GGA-PBEsol run on Zr3O in P6322 finished: unit-cell edge length a = 5.587 Å, lattice constant c = 5.159 Å, crystal density = 6.900 g/cc, average nearest-neighbor distance = 2.251 Å, smallest first-neighbour distance of zirconium = 2.251 Å, largest Zr–ligand distance in the first coordination shell = 2.251 Å; vs measured: Zr3O (P6322): a = 5.617, c = 5.185 Å (powder, doped, neutron diffraction)
GGA-PBEsol run on ZrTiO4 in R-3m, at 1.5 GPa finished: unit-cell edge length a = 3.507 Å, lattice constant c = 16.76 Å, crystal density = 5.667 g/cc, average nearest-neighbor distance = 2.083 Å, smallest first-neighbour distance of zirconium = 2.162 Å, largest Zr–ligand distance in the first coordination shell = 2.181 Å; vs measured: ZrTiO4 (orthorhombic, Pbcn) at ambient pressure: density = 5.15 g/cm³ (theoretical density from unit cell)